1. zinc-blende ScN: LDA volume per atom 13.9 Å³ per atom [experimental value: ScN (Fm-3m): volume 11.46 Å³/atom (diffraction)]
2. TiNbSi4 [F222]: PBE volume per atom 14.5 Å³ per atom
3. SrCaCd2 [Fm-3m]: revPBE volume per atom 32.5 Å³ per atom
4. cubic TaNb3 [Fm-3m]: PET-OMAD-S (machine-learned potential) volume per atom 17.6 Å³ per atom
5. chalcopyrite-type ZnSnP2: PET-OMat-S (machine-learned potential) volume per atom 23.2 Å³ per atom
6. AlB2-type TiB2 [P6/mmm]: PET-OMat-S (machine-learned potential) volume per atom 8.6 Å³ per atom [experimental value: volume 8.55 Å³/atom (diffraction)]
7. WMoGeSi3 [Amm2]: PBEsol volume per atom 13.7 Å³ per atom
8. cubic TiPtSi [F-43m]: MACE-MPA-0 (machine-learned potential) volume per atom 17.1 Å³ per atom